Formula & Space group & System & Method & Result & measured \\
\hline
Cu1 Pt1 Sb2 Sr2 & P-6m2, no. 187 & - & r²SCAN & ρel-ph (T = 300 K, lowest-resistivity direction) 21.75 uOhm cm; resistivity anisotropy ρ_max/ρ_min 56.56; phonon-limited resistivity at 77 K from the Ziman formula (r2SCAN) 7.00 uOhm cm; r2SCAN relative temperature coefficient of the electron-phonon resistivity, d(ln ρ)/dT, at room temperature 0.343 % per K; r2SCAN Drude scattering time τ at room temperature 12.2 fs; unscreened plasma frequency ωp from the r²SCAN functional 3.52 eV & - \\
Y2MgAu6 & I4/mmm & - & r²SCAN & formation energy per atom -0.7 eV atom⁻¹ & - \\
NaZrSe2 & R-3m & - & r2SCAN, for the best-conducting or the mean polarisation & photon energy for an interband contribution of 1 to the imaginary permittivity (light polarized along the best-conducting direction or polarization-averaged) 2.01 eV; lowest plasmon energy (best-conducting or mean polarization) 1.56 eV & - \\
ordered K₀.₄Na₀.₄Li₀.₂InO₂ & R-3m, no. 166 & - & r²SCAN & theoretical Eg 2.8 eV & - \\
Ga6 Lu7 O24 Rb1 Si2 & C2, no. 5 & (11-1) surface plane & r²SCAN & surface formation energy 1.3 J m-2 & - \\
Tm11S14 & C2/m & - & r²SCAN & formation energy per atom -2.3 eV atom⁻¹ & - \\
Ca1 Ga2 O4 & P2₁/c, no. 14 & - & HSE06 with spin-orbit coupling where it matters & CBM effective mass 0.38 m_e & - \\
Se1 Te2 & C2, no. 5 & temperature: 300 & r2SCAN+rVV10 & largest eigenvalue of κ_lat (r2SCAN, phonon BTE, T = 300 K) 2.88 W/m·K; lattice contribution to the thermal conductivity at room temperature (directional average, single isotope per element, r2SCAN + BTE) 1.83 W/m·K; r2SCAN BTE 4ph share of heat-carrying phonon scattering at room temperature 7.0 %; phonon MFP at 50% of cumulative κL at room temperature from the Boltzmann transport equation with r2SCAN 20.6 nm; aa component of the lattice thermal conductivity tensor at room temperature (BTE with r2SCAN force constants) 1.54 W/m·K; phonon thermal conductivity along b at room temperature from r²SCAN Boltzmann transport calculations 1.02 W/m·K & - \\
Hg1 O6 V2 & C2/m, no. 12 & - & r2SCANh & cell volume per atom 14 Å3/atom & Hg1 O6 V2 (Pbca): volume = 11.81 Å³/atom (diffraction) \\
ordered Mg₀.₅Hg₀.₅SnP₂ & I-4, no. 82 & - & phonons at Γ and the response to a field (r2SCAN+rVV10) & static dielectric constant used in AMSET 13.8; effective polar optical phonon energy 29 meV & - \\
As6 Ca1 Si4 Zn2 & P312, no. 149 & - & GGA-PBEsol & D_calc 4.44 g cm⁻³; energy above the convex hull of competing phases 206 meV atom⁻¹ & - \\
C4 Ga1 N1 Si4 & R3m, no. 160 & - & r²SCAN & ε∞ (r2SCAN) 6.32 & - \\
Ir8 Nb1 Sb8 Sc4 V3 & P-4, no. 81 & - & r2SCAN with the gap of HSE06, with independent particles & extinction coefficient k of the film at 365 nm 2.45 & - \\
Se6 Si2 Sn1 Zr1 & P-31c, no. 163 & - & r2SCAN+rVV10 & minimum directional electron effective mass 2.05 m_e; heaviest principal electron mass 4.37 m_e; CB to CB+1 separation ΔE at the CBM k-point 0.04 eV; smallest splitting between the lowest and next conduction bands near the conduction band minimum 0.00 eV; energy separation between the CBM and the opposite-spin conduction band edge 0.00 eV; lowest hole effective mass in any crystal direction 0.74 m_e & - \\
Ca2 Mg1 S3 & P-3m1, no. 164 & - & HSE & theoretical Eg 3.6 eV & - \\
Cs2 Cu1 Se4 Ta1 & Fddd, no. 70 & - & r²SCAN & bulk modulus B 17 GPa & - \\
Sb1 Se3 Sn1 & R3m, no. 160 & - & r2SCAN+rVV10 & formation energy per atom -0.3 eV atom⁻¹ & - \\
As5 Ge2 Si5 & P2/m, no. 10 & - & r2SCAN0 & theoretical Eg^dir 2.57 eV; D_calc 3.74 g cm⁻³; energy above the convex hull of competing phases 31 meV atom⁻¹ & - \\
NiF3 & C2/c & - & r2SCAN+U & formation energy per atom -1.8 eV atom⁻¹ & - \\
O4 Sr2 V1 & Pna2₁, no. 33 & - & r2SCAN+U & largest atom-resolved magnetic moment 0.72 μ_B; saturation magnetic polarisation Js 0.00 T; FM stabilisation energy against the most favourable competing order -2 meV per magnetic atom & - \\
Al3 Si2 & Pmma, no. 51 & (010) surface plane & GGA-PBEsol & surface formation energy 1.1 J m-2 & - \\
Mg1 Nb2 O4 & Pmma, no. 51 & - & r2SCAN+rVV10 & bulk modulus B 179 GPa & - \\
Co4 Mn2 Nb1 Ti1 & P4/mmm, no. 123 & - & r²SCAN & shear modulus of elasticity 93 GPa; modulus of elasticity 238 GPa & - \\
AlB2-type HfB2 & P6/mmm & (0001) surface & r²SCAN & surface formation energy 4.1 J m-2 & - \\
H1 Lu1 Pt1 & P6₃/mmc, no. 194 & - & r2SCAN+rVV10 & bulk modulus B 112 GPa & - \\
ordered Nb₃Sn₀.₂₅Ge₀.₇₅ & Fm-3, no. 202 & - & LDA & formation energy per atom -0.3 eV atom⁻¹ & - \\
Bi1 Fe1 O6 Pb1 Ti1 & R3, no. 146 & (01-12) surface plane & r2SCAN+U & surface formation energy 0.8 J m-2 & - \\
I1 K1 O3 & R3c, no. 161 & - & r²SCAN & D_calc 4.00 g cm⁻³; energy above the convex hull of competing phases -93 meV atom⁻¹; cohesive energy 3.12 eV atom⁻¹ & I1 K1 O3 (monoclinic): density = 3.89 g/cm³ (298 K) \\
Sc3SnB & Pm-3m & - & GGA-PBEsol & theoretical Eg 0.0 eV & - \\
ordered SrZr₀.₅Ti₀.₅B₂O₆ & P-1, no. 2 & - & a fit to the RPA's screening (on r2SCAN's bands) & inverse screening radius 1.40 Å⁻¹ & - \\
Ca1 Mg1 O18 Sn5 Sr3 Y2 & P2₁/m, no. 11 & (100) surface plane & r²SCAN & surface formation energy 1.2 J m-2 & - \\
Ag2 Mg4 Pd1 Pt1 & P4/mmm, no. 123 & - & r2SCAN+rVV10 & D_calc 7.73 g cm⁻³; energy above the convex hull of competing phases 6 meV atom⁻¹; cohesive energy 3.52 eV atom⁻¹; D(EF) 0.32 per eV per atom & - \\